Simulation summary

Q: What does SevenNet-l3i5 (machine-learned potential) give for Lu2O3 (P-4m2)?
A: The elastic constant C44 is 18.18 GPa, the Poisson's ratio (Hill average) is 0.347, the longitudinal speed of sound in a polycrystal is 4.541 km/s, the transverse speed of sound in a polycrystal is 2.200 km/s and the elastic Debye temperature is 300.3 K.
In experiments on Lu2O3 (Ia-3), the Poisson's ratio is 0.287 (polycrystal, 95.7% dense, 293 K, sonic resonance). In experiments on Lu2O3 (Mn2O3 type, Ia-3), the longitudinal speed of sound is 5.073 km/s (polycrystal, 293 K, 96% dense, resonance), the transverse speed of sound is 2.772 km/s (polycrystal, 293 K, 96% dense, resonance) and the Debye temperature is 376.1 K (polycrystal, 293 K, from elastic constants, 96% dense).

Task: estimate the DFT-PBEsol result for rock-salt AlAs (Fm-3m).
Answer: density 4.665 g/cm³, mean distance to the nearest neighbour 2.627 Å, lattice constant a 5.255 Å and shortest distance from Al to another atom 2.627 Å
When AlAs (cubic, F-43m) is measured, the density is 3.76 g/cm³ (300 K).

Q: What does DFT-PBEsol give for Ta2O5 (Cmmm) (biaxial ε_∥ = -1%, (100) plane)?
A: The energy relative to the unstrained cell is 4.561 meV/atom and the mean in-plane stress, positive in tension is -5.105 GPa.

Q: What does PET-OMat-S (machine-learned potential) give for Fe3Co2Mn (P-3m1) (biaxial ε_∥ = +1%, (0001) plane)?
A: The volume is 11.4 Å³/atom.